First-principles data

Formula & Space group & Case & expt. & Method & Remark & Result \\
\hline
PtAu2AgIn2 & R3m & at 4.5 GPa & - & hybrid DFT (HSE06) & - & average DOS within approximately ±0.2 eV of the Fermi level 0.306 states/eV per atom \\
C30H18 & C2/c & - & volume = 10.65 Å³/atom (296 K, diffraction) & rVV10 & - & volume 10 Å³/atom \\
BaBiPO6 & P312 & - & - & SevenNet-0 (machine-learned potential) & - & volume 15 Å³/atom \\
copper(II) cyanamide (CuCN2) & R-3m & - & CuCN2 (Cmcm): volume = 10.86 Å³/atom (diffraction) & DFT-PBEsol & - & volume 10 Å³/atom \\
C4H4N6S2 & C2/c & at 4 gigapascals & - & r2SCAN+D3(BJ) & - & frequency of the lowest Γ-point optical mode (negative values denote imaginary frequencies) 61.67 cm^-1 \\
Sr2Rh2GeSi & P4mm & -3% biaxial strain in the (001) plane & - & hybrid DFT (HSE06) & - & theoretical band gap 0.0 eV \\
Cs2SeS2 & Cmc21 & -2% uniaxial strain along [001] & - & SOGGA11 & doubtful: it relaxed to a cell whose proportions differ from the given one's by over 8% & theoretical band gap 1.4 eV \\
Mg3Au2Zn intermetallic & Cmmm & -3% uniaxial deformation along [010] & - & DFT-PBEsol & doubtful: the k-mesh, or the interpolation on it, may be too coarse & average DOS within approximately ±0.2 eV of the Fermi level 0.265 states/eV per atom \\
Ag9Li intermetallic & Pmmm & - & - & HISS & - & theoretical band gap 0.0 eV \\
Fe3PtPd2Ni2 intermetallic & Amm2 & biaxial ε_∥ = -0.5%, (010) plane & - & PET-OMat-S (machine-learned potential) & - & ΔE vs. the undeformed cell 0.424 meV per atom; mean in-plane stress σ_∥ (positive = tensile) -1.046 GPa \\
yttrium niobium oxide (Y5Nb2O12) & C2/m & biaxial ε_∥ = -1%, (001) plane & - & MACE-MPA-0 (machine-learned potential) & - & volume 14 Å³/atom \\
GaAlSe2 & I4/mcm & - & - & hybrid DFT (HSE06) & - & theoretical minimum vertical band gap 0.704 eV \\
zinc lead mercury sulfide (ZnPbHg6S8) & Pm & same cell size and shape as ZnPbHg6Se8 & - & hybrid DFT (HSE06) & - & theoretical band gap 0.8 eV \\
InGeO3 & P-31m & - & - & DFT-PBEsol & - & bulk modulus 107 GPa \\
MnV5B8 & C2 & -1.5% biaxial strain in the (100) plane, other dimensions held & - & DFT-PBEsol & - & average DOS within approximately ±0.4 eV of the Fermi level 0.484 states/eV per atom; ΔE vs. the undeformed cell 8.509 meV per atom; mean in-plane stress σ_∥ (positive = tensile) -11.91 GPa; spin polarisation near the Fermi level 1.61 % \\
vanadium cobalt germanide (VCoGe2) & P4/nmm & biaxial ε_∥ = +1%, (001) plane & - & hybrid DFT (HSE06) & - & volume 13 Å³/atom \\
Ti2Mo2Ru intermetallic & I4/mmm & - & - & TPSS & - & average DOS within approximately ±0.2 eV of the Fermi level 0.495 states/eV per atom \\
Na2SiN2 & C2/m & on the lattice of Na2CN2 & - & hybrid DFT (HSE06) & doubtful & hole effective mass (harmonic mean over directions) 1.602 m_0 \\
Ag2CdSiS3Te & Pm & - & - & DFT (r2SCAN) & - & volume 24 Å³/atom \\
NiPtBi3 intermetallic & P2_1/m & +1.5% [001] uniaxial strain, lateral dimensions fixed & - & DFT-PBEsol & - & average DOS within approximately ±0.2 eV of the Fermi level 0.504 states/eV per atom; ΔE vs. the undeformed cell 1.566 meV per atom; uniaxial normal stress (compression negative) 1.505 GPa \\
mercury zirconium fluoride (HgZrF6) & P-31c & - & - & DFT (r2SCAN) & - & ρ 5.210 g/cm³; mean nearest-neighbour distance 2.055 Å; cell length a 5.320 Å; lattice constant c 10.55 Å; Hg-site bond length averaged over the 6 nearest neighbours 2.304 Å \\
SrNiCoSn2 intermetallic & P4/nmm & biaxial ε_∥ = -1%, (001) plane & - & DFT (r2SCAN) & - & average DOS within approximately ±0.2 eV of the Fermi level 0.859 states/eV per atom; ΔE vs. the undeformed cell 1.265 meV per atom; mean in-plane stress σ_∥ (positive = tensile) -0.885 GPa \\
Sc3Ir2Ag3 & P-62m & - & - & hybrid DFT (HSE06) & - & C33 186.5 GPa; C44 46.38 GPa; ν (Hill average) 0.315; longitudinal acoustic velocity (polycrystalline average) 4.253 km s⁻¹; transverse elastic wave velocity in the polycrystal 2.212 km s⁻¹; elastic-constant Debye temperature T_D 278.5 K \\
MgSn2S2Se & I4mm & - & - & M06-2X & - & theoretical minimum vertical band gap 2.573 eV \\